First-principles data

| formula | symmetry | system | theory | remark | result | experiment |
|---|---|---|---|---|---|---|
| rutile (TiO₂) | - | -1% biaxial strain in the (001) plane | HSEsol | - | theoretical smallest direct gap 3.280 eV | unstrained TiO2 (rutile, P42/mnm): smallest direct gap 3.2 eV |
| orthorhombic Al₅Ag₂Ni | #25 | - | PBEsol | - | lattice constant a 2.988 Å; lattice constant b 3.788 Å; lattice constant c 10.75 Å; density 5.584 g/cm³; mean distance to the nearest neighbour 2.582 Å; shortest distance from Ag to its first shell of neighbours 2.487 Å | - |
| rhombohedral GaInSc₂O₆ | #146 | - | PBEsol | - | mean electron mass 0.38 electron masses | - |
| rhombohedral SiC | #166 | - | PBE+D4 | - | volume 10.9 Å³ per atom | SiC (24-layer polytype, R3m): volume 10.37 Å³/atom (diffraction) |
| clausthalite (PbSe) | - | started as Pnma | rev-vdW-DF2 | - | energy of formation -0.57 eV per atom | formation enthalpy -99.997 kJ/mol |
| cubic CaF₂ | - | - | SCAN | - | bulk modulus 96 GPa | bulk modulus 82.7 GPa (cubic, single crystal) |
| monoclinic Al₆P₄AsSb | #8 | - | GFN1-xTB (tight binding) | - | elastic Debye temperature 387.5 K | - |
| orthorhombic CdPb₃SeTe₃ | #47 | - | PBEsol | - | longest distance from Pb to its first shell of neighbours 3.224 Å | - |
| orthorhombic NiCuCo₂ | #65 | - | PBEsol | - | density of states within about 0.2 eV of the Fermi level 1.179 states/eV per atom; mean Fermi velocity 2.590 10⁵ m/s; spin polarisation near the Fermi level -72.45 %; largest spin moment on one atom 1.624 μB | - |
| ReMoS₄ | - | isolated sheet | PBEsol | - | energy of formation -0.65 eV per atom | - |
| rock-salt CsCl | #225 | at 1 GPa | r2SCAN | without LO-TO splitting | top optical phonon 117 cm⁻¹ | CsCl (Pm-3m): highest zone-centre phonon 101 cm⁻¹ (film, far-infrared transmission) |
| monoclinic Cd₈YCs | #12 | - | r2SCAN | - | density of states within about 0.2 eV of the Fermi level 0.435 states/eV per atom | - |
| trigonal In₃Te₂S | #164 | - | SevenNet-l3i5 (machine-learned potential) | - | bulk modulus 43 GPa | - |
| ZrNbCN | P4/mmm | - | LDA+SOC | - | density of states within about 0.2 eV of the Fermi level 0.358 states/eV per atom; mean Fermi velocity 7.879 10⁵ m/s | - |
| Nb2WMoS8 | P-6m2 | -0.5% uniaxial strain along [11-20] | GFN1-xTB (tight binding) | doubtful: it relaxed to a cell whose proportions differ from the given one's by over 8% | density of states within about 0.4 eV of the Fermi level 0.483 states/eV per atom; energy relative to the unstrained cell 0.128 meV/atom; uniaxial stress, positive in tension -0.654 GPa | - |
| monoclinic BiIn₂Ag₉ | #10 | - | PBEsol | - | volume 18.4 Å³ per atom | - |
| hexagonal ordered Co₂Ge₀.₅Si₀.₅ | #187 | - | PBE | - | energy of formation -0.22 eV per atom | - |
| monoclinic ZrO2 | P21/c | - | HSE06 | - | theoretical band gap 5.22 eV | band gap 5.5 eV |
| monoclinic LiSbSe₂ | #8 | - | GW (G0W0 from PBE) | doubtful: the gap is so narrow that the bands may be crossed or inverted | theoretical band gap 0.11 eV | - |
| GaAlO3 | R-3 | +2.4% uniaxial strain along [0001], other dimensions held | PBE | - | mean distance to the nearest neighbour 1.913 Å; shortest distance from Ga to its first shell of neighbours 1.946 Å; longest distance from Ga to its first shell of neighbours 2.155 Å | - |
| 1T-HfS₂ | #164 | +2% uniaxial strain along [1-100] | GLLB-SC | - | mean electron mass 0.62 electron masses | - |
| trigonal TaSSe | #164 | P-3m1 order with 10% unlike pairs | SevenNet-0 (machine-learned potential) | doubtful: it includes the strain energy of another functional's geometry | energy relative to the P63mc order 2.014 meV/atom | - |
| Cu3Au-type NiPt₃ | - | +1% biaxial strain in the (001) plane, other dimensions held | SevenNet-l3i5 (machine-learned potential) | - | energy relative to the unstrained cell 4.503 meV/atom; mean in-plane stress, positive in tension 4.811 GPa | - |
| orthorhombic Ta₂CS | #38 | - | PBE | - | volume 14.6 Å³ per atom | - |